Pb₂Sn₂I₇Br, freestanding sheet, ε_biax = +4% in plane
functional: HSE06
calculated direct band gap: 3.006 eV

wurtzite AlSb
functional: GW (G₀W₀@PBE)
calculated direct band gap: 1.680 eV
measured: AlSb (F-43m): smallest direct gap 2.22 eV (300 K, optical)

half-Heusler ScPdSb
functional: PBE
calculated direct band gap: 1.124 eV

rhombohedral As₂STe₂ [R3m], lattice fixed to that of Sb₂STe₂
functional: PBE+D3(BJ)
calculated direct band gap: 0.572 eV

Bi2Sb2SeTe5, sheet, +1.5% uniaxial strain along a shortest lattice vector
functional: HSE06+D3(BJ)
calculated direct band gap: 1.271 eV

cubic PbS [Fm-3m], lattice fixed to that of BaS
functional: HSE06
calculated direct band gap: 1.532 eV
measured: unstrained PbS (rocksalt, Fm-3m): smallest direct gap 0.41 eV (300 K)

monoclinic ordered MoSe₀.₂₅Te₁.₇₅ [Pm]
functional: HSE06
calculated direct band gap: 1.192 eV

InAlSb2 [P3m1]
functional: HSE06@PBE
calculated direct band gap: 0.998 eV

KScHf2O6 [Pmm2]
functional: r²SCAN
calculated direct band gap: 3.769 eV

monoclinic HfO2 [P21/c], -1.5% uniaxial strain along [100]
functional: HSE06@PBE
calculated direct band gap: 5.901 eV
measured: unstrained HfO2 (monoclinic, P21/c): smallest direct gap 5.61 eV (powder, 300 K, diffuse reflectance)

quartz (SiO₂) [P3₁21], under biaxial strain of -1.2% in the (0001) plane
functional: PW91
calculated direct band gap: 6.044 eV
measured: unstrained SiO2 (P42/mnm): optical gap 8.75 eV (single crystal, 290 K, optical absorption threshold)

alpha-Si3N4 [P31c]
functional: PBE0@PBE
calculated direct band gap: 6.897 eV
measured: optical gap 5.6 eV (powder, diffuse reflectance edge)